Computed values

FrGdO₂ (P6₃/mmc, no. 194)
functional: r2SCAN meta-GGA
mean Bader basin volume (Fr): 31.6 Å³
mean Bader basin volume (Gd): 15.4 Å³
mean Bader basin volume (O): 16.2 Å³

K₂B₁₂F₁₂·2H₂O (P2₁/c, no. 14)
functional: r2SCAN meta-GGA
volume: 12 Å³/atom
measured: volume = 11.50 Å³/atom (110 K, diffraction)